Simulation summary

1. Zr2W2C3 in R-3m: r2SCAN average DOS within approximately ±0.4 eV of the Fermi level 0.299 states/eV per atom
2. BiIn2IrO8 in Cmmm, (010) face, 6.9-Å-thick slab: r2SCAN+rVV10 (remark: not the ground state) computed bandgap energy 0.50 eV
3. SrBaSi in F-43m, (110) face, 5.5-Å-thick slab: HSE06 computed bandgap energy 0.50 eV
4. HfZr2Ag in P4/mmm: vdW-DF-cx (remark: doubtful) mean Fermi speed 2.542 10⁵ m/s
5. Nb2Au, (100) film, about 8 Å thick, with Ta for the outermost Nb: r2SCAN vacuum work function 3.82 eV
6. L12 PtFe3, palladium substituting for iron, site fraction 1/24: r2SCAN average DOS within approximately ±0.4 eV of the Fermi level 0.813 states/eV per atom, degree of spin polarisation around EF -71.32 %, maximum spin magnetic moment on a single atom 3.015 μ_B
7. Ni6Pt2Ge3Si5 in Pm: HSE06 average DOS within approximately ±0.4 eV of the Fermi level 0.237 states/eV per atom
8. TlLi2AsSe2S2 in Fmm2: SevenNet-0 (machine-learned potential) (remark: doubtful: it relaxed to a cell whose proportions differ from the given one's by over 8%) GH 6.41 GPa, Hill-averaged Young's modulus 17.39 GPa, maximum zone-centre vibrational frequency of the computational cell 327.9 cm-1, ΔE_mix vs. I-42m Li2TlAsS4 and I-42m Li2TlAsSe4 3.633 meV per atom, Poisson's ratio (Hill) 0.356, speed of sound (longitudinal, polycrystalline) 2.562 km s⁻¹
9. Ru4YLa in F-43m, manganese substituting for ruthenium, site fraction 1/16: HSE06 (remark: doubtful) cell spin magnetic moment 6.047 μ_B
10. MoTaS3Se in R3m, neutral selenium-on-sulfur antisite (site 2 of 3), 24-atom supercell, elemental reference states: r2SCAN (remark: doubtful: it includes the strain energy of another functional's geometry) formation energy 0.52 eV
11. W4Te5S3 in Cm: rVV10 ΔHf -0.29 eV atom⁻¹
12. LaPdAuIn in R3m, Cd substituting for Au, 1 in 8: PBEsol substitution energy 0.66 eV
13. gamma-Ni2SiO4: r2SCAN0 maximum spin magnetic moment on a single atom 1.754 μ_B [observed: Ni2SiO4 (Pnma): ordered moment = 2.03 μB (for Ni, 2 K, neutron powder diffraction)]
14. Ca2Rh4InGa3 in C222: r2SCAN a-axis lattice constant 6.120 Å, lattice parameter b 6.121 Å, cell parameter along the c axis 10.06 Å
15. RuTa2 in Cmcm: PBEsol average DOS within approximately ±0.4 eV of the Fermi level 0.784 states/eV per atom
16. Al2Pd8Hf in Immm: PBEsol average DOS within approximately ±0.4 eV of the Fermi level 0.340 states/eV per atom
17. Ca4Sr4Ba in I4/mmm, potassium substituting for strontium, site fraction 1/12: r2SCAN substitution energy 0.49 eV
18. GaAl2PSb2 in Cm, (010) surface, 4.2 Å film: LDA VBM depth below vacuum 5.32 eV
19. Sn2Au5Sb2 in C2/m, neutral tin vacancy defect, 27-atom supercell, elemental reference states: PBEsol formation energy 1.08 eV
20. Zr2La2O7 in Fd-3m: DD-RSH-CAM computed largest spacing between adjacent energy levels near the Fermi level 6.818 eV, computed gap between the highest occupied and lowest unoccupied levels 6.818 eV
21. GaB2P3 in Imm2, (100) face, 6.7-Å-thick slab: N12 (remark: doubtful: it includes the strain energy of another functional's geometry) γ_surf 1.12 J/m²
22. ScNi, (110) film, about 9 Å thick: BEEF-vdW vacuum work function 3.60 eV
23. IrBa2O6 in Fm-3m, (111) face, 14.0-Å-thick slab: r2SCAN computed bandgap energy 0.00 eV
24. BiCaS2Br in C2/m, (110) face, 7.7-Å-thick slab: HSE06 computed lowest direct bandgap 3.074 eV
25. NiCo4Fe in P3m1, (11-20) face, 6.1-Å-thick slab: r2SCAN closest atom–atom distance 2.349 Å
26. GaInS2 in Cm: HSE03 computed bandgap energy 2.30 eV
27. Ba2PI in R-3m, (11-20) face, 4.7-Å-thick slab: PBEsol computed lowest direct bandgap 1.435 eV
28. LaZr7Si4 in Immm, close pair: r2SCAN+SOC average DOS within approximately ±0.4 eV of the Fermi level 0.704 states/eV per atom, energy of the pair relative to the two isolated defects -0.235 eV
29. WNiP2 in P6_3/mmc, (10-10) face, 8.6-Å-thick slab: r2SCAN+rVV10 average DOS within approximately ±0.2 eV of the Fermi level 0.543 states/eV per atom
30. TaZr2HfN4 in P-6m2: HSEsol average DOS within approximately ±0.4 eV of the Fermi level 0.267 states/eV per atom
31. MgInBi in F-43m, (110) surface, 9.9 Å film: r2SCAN γ_surf 0.48 J/m²
32. Al4Te5S in Cm: HSE06 ΔHf -0.67 eV atom⁻¹